Simulation summary

1. ZnCN2 in R-3m, neutral C on the N site, periodic cell with 32 atoms: r2SCAN (remark: doubtful) calculated largest energy gap near the Fermi level 1.942 eV, calculated energy of the lowest unoccupied state relative to the highest occupied state 0.000 eV; vs experiment: undoped ZnCN2 (I-42d): band gap = 4.32 eV (indirect gap)
2. CoW3Mo2Ta6 in Immm: optB88-vdW calculated energy band gap 0.00 eV
3. Ca5Ga2Al in Fmmm, neutral He interstitial, 32-atom cell, from the pure elements: r²SCAN-L (remark: doubtful: it includes the strain energy of another functional's geometry) E_f 0.51 eV
4. ordered InCl0.6I0.4(100) in C2/m, d_slab = 12.7 Å: HSE03 calculated lowest direct band-gap energy E_dir 2.358 eV
5. Ta3HfC2 in P6_3/mmc, neutral vacancy on the C sublattice, periodic cell with 48 atoms: HSE06 density of states N(E) averaged over approximately EF ± 0.4 eV 0.463 states/eV per atom
6. Nb3Ti3GeSi2 in P-62m: MACE-MPA-0 (machine-learned potential) stiffness matrix element C44 138.9 GPa, ν_VRH 0.250, longitudinal sound speed in the polycrystalline material 7.073 km s⁻¹, transverse sound velocity vt of the polycrystalline aggregate 4.085 km s⁻¹, Debye temperature derived from elastic moduli 537.6 K
7. SnGe2C in P-6m2, neutral vacancy on the Ge sublattice (next to 1 C), supercell size: 32 atoms, reference: pure elements: SevenNet-l3i5 (machine-learned potential) E_f 0.82 eV
8. GaAgS2 in Fdd2: LAK calculated energy band gap 1.96 eV; vs experiment: GaAgS2 (chalcopyrite, I-42d): band gap = 2.69 eV (300 K, direct)